{"formula": "CuAlTe2", "sg": "Pm", "case": "at 0.5 GPa", "xc": "rVV10", "remark": "without LO-TO splitting", "highest optical phonon frequency at Γ [cm⁻¹]": 324}
{"formula": "Sr3Sc2O5S", "sg": "P4/mmm", "case": "(001) plane strained biaxially by +2.25%, remaining dimensions unchanged", "xc": "M08-HX", "calculated E_g (direct) [eV]": 6.590}
{"formula": "BaPtGe3", "sg": "Fmm2", "xc": "HSE06", "N(E) within ~0.4 eV of E_F [states/eV per atom]": 0.286}
{"formula": "AuPdSn", "sg": "F-43m", "case": "keeping the AuInSn lattice", "xc": "LDA", "N(E) within ~0.2 eV of E_F [states/eV per atom]": 0.549, "Fermi-surface average of v_F [10⁵ m/s]": 7.796}
{"formula": "Al2Se5", "sg": "I4/m", "case": "+2% axial strain in the [100] direction", "xc": "HSE06", "calculated E_g (direct) [eV]": 2.496}
{"formula": "NbCo5", "sg": "P-62m", "case": "keeping the MnCo5 lattice", "xc": "PBEsol", "remark": "without LO-TO splitting", "highest optical phonon frequency at Γ [cm⁻¹]": 347}
{"formula": "LuAgSSe", "sg": "R-3m", "case": "+3% biaxial strain in the (11-20) plane", "xc": "r2SCAN", "remark": "without LO-TO splitting", "highest optical phonon frequency at Γ [cm⁻¹]": 306}
{"formula": "Li5InO4", "sg": "C2/m", "xc": "LDA", "V/N [Å^3/atom]": 10.1}
{"formula": "GaAlAsSb", "sg": "P3m1", "xc": "r2SCAN", "incompressibility [GPa]": 63}
{"formula": "HRhS2", "sg": "Pmn2_1", "case": "(010) in-plane biaxial strain of -1%", "xc": "HSE06+D3", "V/N [Å^3/atom]": 15.6}
{"formula": "Al2NP", "sg": "P3m1", "xc": "LDA", "V/N [Å^3/atom]": 14.6}
{"formula": "NaAgGa2S2Te2", "sg": "C2", "xc": "r2SCAN", "effective mass of electrons [mₑ]": 0.18}
{"formula": "Nb4CN2", "sg": "I-4m2", "xc": "PBEsol", "calculated energy gap [eV]": 0.00}
{"formula": "CaBr2", "sg": "Fm-3m", "xc": "PBEsol", "polycrystalline Poisson's ratio ν (Hill average)": 0.365}
{"formula": "Ag3Cd2BiO6", "sg": "C2/m", "case": "(010) plane strained biaxially by -3%, remaining dimensions unchanged", "xc": "LDA", "N(E) within ~0.4 eV of E_F [states/eV per atom]": 0.221, "E_strain [meV per atom]": 28.41, "mean in-plane stress σ_∥ (positive = tensile) [GPa]": -10.69}
{"formula": "SrZn3O4", "sg": "Pm-3m", "xc": "vdW-DF-C09", "remark": "without LO-TO splitting", "highest optical phonon frequency at Γ [cm⁻¹]": 609}
{"formula": "MgCd4S2Se3", "sg": "R3m", "xc": "PBEsol", "heat of formation [eV atom⁻¹]": -0.73}
{"formula": "LaAg4In", "sg": "Cmmm", "xc": "PET-OMAD-S (machine-learned potential)", "heat of formation [eV atom⁻¹]": -0.23}
{"formula": "RbCl2F", "sg": "P4/mmm", "case": "+1% axial strain in the [100] direction", "xc": "B3LYP", "calculated energy gap [eV]": 4.18}
{"formula": "Cu2HgGeS2Te2", "sg": "Fmm2", "case": "(010) in-plane biaxial strain of -0.8%", "xc": "r2SCAN", "a [angstrom]": 8.219, "unit cell dimension b [angstrom]": 8.376, "c [angstrom]": 11.11, "density [g/cm³]": 6.248, "nearest-neighbor distance averaged over all atoms [angstrom]": 2.414, "d_min(Cu–first shell) [angstrom]": 2.323}
{"formula": "ordered Sn0.375Si0.125Ge0.5", "sg": "Amm2", "case": "(100) in-plane biaxial strain of +0.5%", "xc": "r2SCAN", "a [angstrom]": 4.219, "unit cell dimension b [angstrom]": 8.507, "c [angstrom]": 12.09, "density [g/cm³]": 5.164, "nearest-neighbor distance averaged over all atoms [angstrom]": 2.541, "d_min(Si–first shell) [angstrom]": 2.520}
{"formula": "In4GaP4As", "sg": "Imm2", "xc": "SOGGA", "heat of formation [eV atom⁻¹]": -0.18}
{"formula": "TiIr", "sg": "Cmmm", "case": "(001) in-plane biaxial strain of +0.75%", "xc": "HSE06", "lowest optical phonon frequency at Γ (imaginary shown as negative) [cm⁻¹]": 106.1}
{"formula": "SiSSe", "sg": "Cc", "case": "keeping the GeSSe lattice", "xc": "r2SCAN", "nearest-neighbor distance averaged over all atoms [angstrom]": 2.204, "average Si-site bond length (4 nearest neighbors) [angstrom]": 2.228}
{"formula": "CsKAuP", "sg": "P2_1/m", "case": "at p = 2 GPa", "xc": "PBEsol", "V/N [Å^3/atom]": 28.2}
{"formula": "MoIr", "sg": "P-6m2", "xc": "PET-MAD-S 1.6 (machine-learned potential)", "V/N [Å^3/atom]": 14.8, "measured": "MoIr (Pmma): volume 14.64 Å³/atom (diffraction)"}
{"formula": "Ga4AlP5", "sg": "I-4", "xc": "GFN1-xTB (tight binding)", "V/N [Å^3/atom]": 22.3}
{"formula": "FeAuF6", "sg": "R-3", "case": "on the lattice of RuAuF6", "xc": "r2SCAN", "calculated energy gap [eV]": 1.12}
{"formula": "ordered Sr0.25Ba0.75S", "sg": "P4/mmm", "xc": "revTPSS", "calculated energy gap [eV]": 2.26}
{"formula": "LaRuNi", "sg": "Imma", "xc": "PBEsol", "N(E) within ~0.2 eV of E_F [states/eV per atom]": 0.768, "Hill-averaged shear modulus G_H [GPa]": 35.51, "Hill Young's modulus E_H [GPa]": 98.13, "free-carrier plasma energy averaged over all directions [eV]": 3.683, "ρ × λ (directional average) [10⁻¹⁶ Ω m²]": 12.71, "polycrystalline Poisson's ratio ν (Hill average)": 0.382}
{"formula": "Y3Cu", "sg": "P4/mmm", "xc": "r2SCAN", "electrical resistivity at 300 K [μΩ cm]": 93.5}
{"formula": "Ag2PS4", "sg": "I-42m", "xc": "PBEsol", "N(E) within ~0.2 eV of E_F [states/eV per atom]": 0.526, "Hill-averaged shear modulus G_H [GPa]": 5.94, "Hill Young's modulus E_H [GPa]": 16.97, "single-crystal elastic constant C11 [GPa]": 55.14, "single-crystal elastic constant C12 [GPa]": 43.24, "single-crystal elastic constant C13 [GPa]": 38.31}